At the PET-OMat-S (machine-learned potential) level, CdMg₅Te₆ [P3m1] shows an average volume per atom of 35 Å³/atom.
According to PET-OMat-S+D3(BJ) (machine-learned potential), Cu₂SiTe₃ [Cc] has an average volume per atom of 25 Å³/atom.
At the rVV10 level, C₄H₆N₂S₂Sn [Pmmn] (pressure: 2 GPa) shows an average volume per atom of 12 Å³/atom. Experiment gives C4H6N2S2Sn (Pmmn) at ambient pressure a volume of 13.92 Å³/atom (174 K, diffraction).
According to HSE06+D3, trifluorophosphine sulfide [Pmn2₁] (pressure: 8 GPa) has an average volume per atom of 14 Å³/atom.
At the TM level, Hf₃SbN [Pm-3m] shows an average volume per atom of 17 Å³/atom.
At the DFT (r2SCAN) level, V8Zn [I4/mmm] (-0.5% uniaxial strain along [100]) shows an average volume per atom of 13 Å³/atom.
At the MS-PBEl level, Mg₄GaSn₅ [P4/mmm] shows an average volume per atom of 23 Å³/atom.
According to revTPSS, D022 NbAl3 [I4/mmm] (+2% biaxial strain in the (110) plane) has an average volume per atom of 16 Å³/atom.
According to DFT-PBEsol, Ga2Al2NP3 [P3m1] (+1.5% uniaxial strain along [0001]) has an average volume per atom of 18 Å³/atom.
According to DFT-PBEsol, YLuK₂F₈ [P4/mmm] has an average volume per atom of 15 Å³/atom.
At the DFT (LDA) level, Hf₂PtNiSi₂ [R3m] shows an average volume per atom of 17 Å³/atom.
According to DFT (r2SCAN), Y₄BiTe₃ [P2/c] has an average volume per atom of 30 Å³/atom.
At the DFT (r2SCAN) level, CdZn3Se4 [I-42m] shows an average volume per atom of 24 Å³/atom.
At the DFT-PBEsol level, K₂TaBr₆ [Fm-3m] (under uniaxial strain of +2.4% in the [110] direction) shows an average volume per atom of 31 Å³/atom.
According to DFT (r2SCAN), AZTS [P-42c] has an average volume per atom of 23 Å³/atom.
At the hybrid DFT (HSE06) level, HfCrN [P4/nmm] (under uniaxial strain of -1% in the [001] direction) shows an average volume per atom of 12 Å³/atom.
At the DFT (r2SCAN) level, Ga7N5P2 [R3m] shows an average volume per atom of 14 Å³/atom.
At the PET-OMat-S (machine-learned potential) level, Sn₄Ge₇C₅ [Pm] shows an average volume per atom of 19 Å³/atom.
At the DFT (r2SCAN) level, MgBe₃Ge₄P₈ [C2] shows an average volume per atom of 19 Å³/atom.
At the MACE-MPA-0 (machine-learned potential) level, Hg3Zn5S6Se2 [P3m1] shows an average volume per atom of 23 Å³/atom.
According to r2SCAN+D3(BJ), Zr₂Sn₃Se₁₀ [C2/m] (under uniaxial strain of -1.6% in the [010] direction) has an average volume per atom of 26 Å³/atom.
At the vdW-DF2 level, ordered TiP₀.₅Sb₀.₅ [P6₃/mmc] shows an average volume per atom of 20 Å³/atom.
At the MS-PBEl level, Ni₃Sb [Pm-3m] shows an average volume per atom of 13 Å³/atom. Measurements on Ni3Sb (Pmmn) find a volume of 13.02 Å³/atom (diffraction).
At the WC level, MnTaMoIr [F-43m] shows an average volume per atom of 15 Å³/atom.
At the DFT-PBEsol level, Y₃Fe₃Sn [Cmcm] shows an average volume per atom of 19 Å³/atom.
According to DFT-PBEsol, Cu₂CdSiSe₂Te₂ [C2] (under uniaxial strain of -2% in the [001] direction) has an average volume per atom of 24 Å³/atom.
According to DFT (r2SCAN), CoIr₃ [Pm-3m] ((001) plane strained biaxially by -1.2%) has an average volume per atom of 13 Å³/atom.
At the PET-OMAD-S+D3(BJ) (machine-learned potential) level, In5Ga3Se8 [P3m1] shows an average volume per atom of 26 Å³/atom.
At the rev-vdW-DF2 level, ZrTaNi₄Te₆ [Pm] shows an average volume per atom of 23 Å³/atom.
At the DFT (r2SCAN) level, ordered Rb₀.₄Na₀.₆Br [C2/m] shows an average volume per atom of 33 Å³/atom.
According to r2SCAN+SOC, W3Nb3Pt2 [Pmm2] has an average volume per atom of 16 Å³/atom.
According to HSE12s, CrAl₁₂ [Im-3] has an average volume per atom of 16 Å³/atom.